DFT results

1. Ti2ZrHfSi8 [C2, monoclinic], As-on-Si substitution (site 4 of 6), substituted fraction x = 1/24: GGA-PBEsol (remark: doubtful: it relaxed to a cell whose proportions differ from the given one's by over 8%) density of states within about 0.4 eV of the Fermi level 0.310 states/eV per atom
2. MnInO3 [P63/mmc, hexagonal], Sn-on-Mn substitution, doped with 25% tin: GGA-PBEsol (remark: not the ground state) net spin moment of the cell 11.84 μB, largest spin moment on one atom 3.104 μB
3. TiHfO4 [P-421m, tetragonal], neutral H interstitial, 24-atom supercell: LAK (remark: doubtful) net spin moment of the cell 1 μB, largest spin moment on one atom 0.373 μB
4. MoGeSi [I4mm, tetragonal], neutral Ge-on-Mo antisite, 27-atom simulation cell, with respect to the elemental phases: GGA-PBEsol (remark: doubtful: it includes the strain energy of another functional's geometry) defect formation energy 4.3 eV
5. HfZr2W3N6 [P3]: rSCAN density of states within about 0.4 eV of the Fermi level 0.155 states/eV per atom
6. α-Ge3N4, neutral N monovacancy (site 1 of 4), supercell size: 28 atoms, chemical potential limit: N-rich: MACE-MPA-0 (machine-learned potential) defect formation energy 2.1 eV
7. rhombohedral GeSe [R3m], sheet, 3 layers: r²SCAN+rVV10 (remark: doubtful) work function 5.3 eV [lab value: GeSe (Pnma): work function 5.27 eV (photoemission)]
8. orthorhombic tridymite (SiO2) [C2221, orthorhombic], (110) slab, thickness t = 4.4 Å: HSE06@PBE theoretical smallest direct gap 7.366 eV [lab value: bulk SiO2 (P42/mnm): optical gap 8.75 eV (single crystal, 290 K, optical absorption threshold)]
9. Ac2O2BrCl [P4mm, tetragonal]: GGA-PBEsol mean electronic relative permittivity 4.352, long-wavelength refractive index (mean over directions) 2.086, birefringence (extraordinary less ordinary index) -0.031
10. SnPbO2 [P4mm, tetragonal]: PBE0@PBE theoretical band gap 1.9 eV
11. Lu [P63/mmc], (0001) surface, 16.4 Å film: GGA-PBEsol (remark: doubtful: it includes the strain energy of another functional's geometry) surface energy 1.3 J/m²
12. Ga2AgLiTe4 [I-4, tetragonal], Mn-on-Ag substitution, substituted fraction x = 1/4: AM05 (remark: doubtful: it includes the strain energy of another functional's geometry) substitution energy 1.2 eV
13. GeSiO4 [Pmn21, orthorhombic]: rev-vdW-DF2 theoretical smallest direct gap 2.881 eV
14. TiN, (110)-oriented film, ca. 8 Å thick: WC density of states within about 0.2 eV of the Fermi level 0.493 states/eV per atom
15. Fe [Fm-3m], (110) surface, 4.8 Å film: GGA-PBEsol (remark: doubtful) mean distance to the nearest neighbour 2.302 Å, distance between the film's outermost nuclei 3.300 Å, shortest distance between two atoms 2.302 Å
16. PdNi2Sb4(001) slab [C2/m, monoclinic], thickness t = 5.3 Å: GGA-PBE density of states within about 0.2 eV of the Fermi level 0.368 states/eV per atom
17. PtNiSi2 [Pmn21], (100) surface, 5.3 Å film: GGA-PBEsol density of states within about 0.2 eV of the Fermi level 0.466 states/eV per atom
18. HfTi2CN2 [C2, monoclinic]: PBE+D3(BJ)-ATM volume 10 Å³ per atom
19. Ag2ReCl6 [R-3, rhombohedral], two-dimensional structure, 1L: LDA ionization potential 6.3 eV
20. Mo3S4Se2, sheet: LDA (remark: doubtful) ionization potential 6.2 eV
21. SiSSe, As substituting for Se in a sheet, 1 in 12: LDA lattice constant a 3.330 Å, height between the outermost atoms 2.860 Å, mean distance from the doped site to its 3 nearest neighbours 2.419 Å, change in area per atom -0.949 %
22. Cs2P3 [Fmmm]: PBE0 (remark: doubtful) theoretical widest gap near the Fermi level 2.005 eV
23. Al3Cu2Ir [Cmmm, orthorhombic], neutral Cu-on-Al antisite (8-fold site), 24-atom simulation cell, with respect to the elemental phases: PET-MAD-S 1.6 (machine-learned potential) defect formation energy 0.7 eV
24. Al7Co(110) slab [P2/m, monoclinic], thickness t = 12.1 Å: GGA-PBEsol mean distance to the nearest neighbour 2.567 Å, distance between the film's outermost nuclei 11.29 Å, shortest distance between two atoms 2.403 Å